DFT results

ordered Hf0.5Ti0.5Si0.5Ge0.5 (#25) was studied in GGA-PBE, where its atomic volume equals 17.0 A^3/atom.
Within DFT-LDA, BeSnCTe (#160) is found to have a N(E) within ~0.2 eV of EF of 0.564 states/eV per atom and an average Fermi velocity of 7.094 10⁵ m/s.
Within GGA-PBEsol, ordered Ga0.5AlIn0.5O3 (#146) is found to have an atomic volume of 9.8 A^3/atom.
Within r²SCAN, Sr2NF (strontium nitride fluoride) (#166) is found to have a heat of formation of -2.10 eV/atom.
TiVGeSi3 (#5) was studied in GGA-PBEsol (remark: doubtful: it includes the strain energy of another functional's geometry), where its heat of formation equals -0.53 eV/atom.
Within GFN1-xTB (tight binding), Ge3Si2C (#44) (under uniaxial strain of +3% in the [001] direction) is found to have an atomic volume of 19.3 A^3/atom.
A sheet of CdBr2 was studied in r²SCAN+rVV10, where its E_vac − E_CBM equals 3.53 eV.
Within r²SCAN, CaMg2Bi2 (#164) (under uniaxial strain of +3% in the [0001] direction) is found to have a softest optical mode frequency at q = 0 (negative if unstable) of 56.90 cm^-1.
Measurements on unstrained GaSb (F-43m) find a shear modulus of 34.2 GPa (isotropic average of measured elastic constants), a C11 of 89.7 GPa (single crystal, 298 K, adiabatic) and a Poisson's ratio of 0.248 (isotropic average of measured elastic constants). Measurements on unstrained GaSb (sphalerite, F-43m) find a Young's modulus of 76 GPa. Measurements on unstrained GaSb (zincblende, F-43m) find a C12 of 40.26 GPa (298 K) and a C44 of 43.3 GPa (single crystal). GaSb (gallium antimonide) (#216) (lattice fixed to that of InSb) was studied in MACE-MPA-0 (machine-learned potential), where its Hill shear modulus equals 18.32 GPa, its E_VRH equals 38.05 GPa, its C11 equals 31.60 GPa, its C12 equals 4.81 GPa, its C44 equals 22.60 GPa and its ν (Hill average) equals 0.038.
Within PET-MAD-S 1.6 (machine-learned potential), LuNbO4 (lutetium niobate) (#115) (pressurized to 5 GPa) is found to have an atomic volume of 10.8 A^3/atom.
Within MACE-MPA-0 (machine-learned potential), LuVAg (#42) (remark: doubtful: it relaxed to a cell whose proportions differ from the given one's by over 8%) is found to have an atomic volume of 20.0 A^3/atom.
InScO3 (#194) was studied in GW (G0W0 from PBE), where its calculated energy gap equals 3.59 eV.
Li2InPb (#225) was studied in PET-OMat-S (machine-learned potential), where its Hill shear modulus equals 14.76 GPa, its E_VRH equals 37.86 GPa, its C11 equals 39.41 GPa, its C12 equals 23.79 GPa, its C44 equals 22.57 GPa and its ν (Hill average) equals 0.282.
Within SevenNet-0 (machine-learned potential), GeSi5 (#10) (pressurized to 3 GPa) (remark: without LO-TO splitting) is found to have a highest-frequency Γ mode without LO–TO splitting of 418 cm^-1.
YSc2AlN4 (#8) (biaxial ε∥ = +0.75%, (100) plane) was studied in PET-OMAD-S (machine-learned potential), where its atomic volume equals 11.5 A^3/atom.
MnBiTe3 (#12) was studied in GGA-PBE (remark: doubtful: it includes the strain energy of another functional's geometry), where its heat of formation equals -0.11 eV/atom.